* CdI2-type MgI2 (P-3m1), -1.2% biaxial strain in the (0001) plane: PBE+D3(BJ) theoretical bandgap 3.5 eV
* monoclinic Ta₃Nb₂C₅ (C2/m, No. 12), under biaxial strain of -1.2% in the (001) plane: PBE theoretical bandgap 0.0 eV
* monoclinic CdZn₂SeTe₂ (Cm, No. 8), constrained to the CdZn₂STe₂ lattice: PBEsol theoretical bandgap 0.8 eV
* monoclinic Ge₄ScBi₃Te₁₀ (Pm, No. 6), +1.5% equibiaxial strain in (001), other strain components zero: r2SCANh (remark: doubtful: the step to a band edge, which was taken from another method's bands, may not hold here) theoretical bandgap 1.1 eV
* GaAlBN3 (Cm), at 16 GPa: r2SCAN+D3(BJ) theoretical bandgap 1.8 eV
* monoclinic Ge₂CO₆ (C2, No. 5), applied [010]–[100] shear of +4.5%: WC theoretical bandgap 3.6 eV
* tetragonal PbSnO₂ (P4mm, No. 99), under biaxial strain of +1.2% in the (001) plane: HSE06@PBE theoretical bandgap 1.4 eV
* rhombohedral HgZnSSe (R3m, No. 160), at p = 1 GPa: PBEsol theoretical bandgap 0.0 eV
* orthorhombic HfTiW₂Mo₂ (Imm2, No. 44), under biaxial strain of +2% in the (001) plane: WC theoretical bandgap 0.0 eV
* monoclinic YNbO₄ (P2₁, No. 4), under biaxial strain of -0.8% in the (100) plane: HSE06@PBE theoretical bandgap 4.5 eV; vs experimental value: unstrained YNbO4 (C2/c): band gap 4.4 eV (transmittance)
* tetragonal Li₂CoSe₂ (P4̄m2, No. 115): r2SCAN+rVV10 (remark: not the ground state) theoretical bandgap 0.2 eV
* trigonal NbWSe₂Te₂ (P3m1, No. 156), under biaxial strain of -2% in the (0001) plane: LDA theoretical bandgap 0.0 eV